[r2SCAN] orthorhombic WSnO4, (010)-plane biaxial strain: +1.2%: lattice parameter along the a axis = 5.683 Å, unit cell dimension b = 11.68 Å, c = 5.072 Å, ρ_calc = 7.230 g/cc, mean NN distance = 1.900 Å, minimum first-shell distance around Sn = 2.185 Å; vs measured: WSnO4 (Pnna): a = 5.627, b = 11.649, c = 4.997 Å (diffraction, on the paper's own axes)
[MACE-MPA-0 (machine-learned potential)] Na2MgCd [P63/mmc], +1.5% uniaxial strain along [1-100]: lowest ω_opt(Γ) (< 0 if imaginary) = 41.65 1/cm
[PET-OMat-S (machine-learned potential)] In4Al4N5P3 [Pm]: Hill-averaged shear modulus GH = 52.52 GPa, E_Hill = 135.1 GPa
[PBE] In2NAs [Pmn21], (001)-plane biaxial strain: +1.2%: lowest ω_opt(Γ) (< 0 if imaginary) = 39.29 1/cm
[PBEsol] rutile TiO2, +4.5% shear, axes [001] and [100]: average high-frequency dielectric constant = 7.984, zero-frequency electronic refractive index (directional average) = 2.826; vs measured: unstrained TiO2 (rutile, P42/mnm): electronic permittivity = 7, refractive index = 2.7 (pigment)
[LDA (VWN)] γ-InSe [R3m], uniaxial strain ε = -2% along [0001] (remark: doubtful: the gap is so narrow that the bands may be crossed or inverted): computed electronic band gap = 0.05 eV; vs measured: unstrained InSe (γ, R3m): band gap = 1.29 eV
[PBEsol] Ca3VSe4 [Pm-3m]: hole effective mass (harmonic mean over directions) = 2.104 m_e, Hill-averaged shear modulus GH = 37.46 GPa, E_Hill = 92.23 GPa, maximum zone-centre phonon frequency ω_max of the modelled cell = 277.1 1/cm, isotropic Poisson ratio (VRH) = 0.231, longitudinal wave speed cL in a polycrystal = 4.967 km s⁻¹
[PBEsol] BaTiO3 [P63/mmc]: ρ_calc = 5.361 g/cc, mean NN distance = 2.147 Å, lattice parameter along the a axis = 5.755 Å, c = 5.036 Å, Ti-site bond length averaged over the 6 nearest neighbours = 1.964 Å; vs measured: BaTiO3 (phase not stated): density = 6.02 g/cm³ (with 0.45 wt% Fe2O3)
[PBE] 4H-SiC [P63mc]: electron effective mass = 0.36 m_e; vs measured: electron mass = 0.4 m_e (4H, per valley with 3 valleys, used for Richardson constant on (0001))
[PBEsol] InGa5N6 [P31m], +2% biaxial strain in the (10-10) plane: hole effective mass (harmonic mean over directions) = 0.316 m_e, ΔE vs. the undeformed cell = 10.18 meV/atom, direction-averaged in-plane stress σip (positive for tension) = 6.843 GPa
[MACE-MPA-0 (machine-learned potential)] Li2TaSbO6 [P4/m]: C44 = 76.85 GPa, isotropic Poisson ratio (VRH) = 0.228, longitudinal wave speed cL in a polycrystal = 6.848 km s⁻¹, speed of sound (shear waves, polycrystal) = 4.064 km s⁻¹, Debye characteristic temperature from elastic data = 591.6 K
[PBE] FeCo2Ni [C2/m]: formation energy = 0.00 eV/atom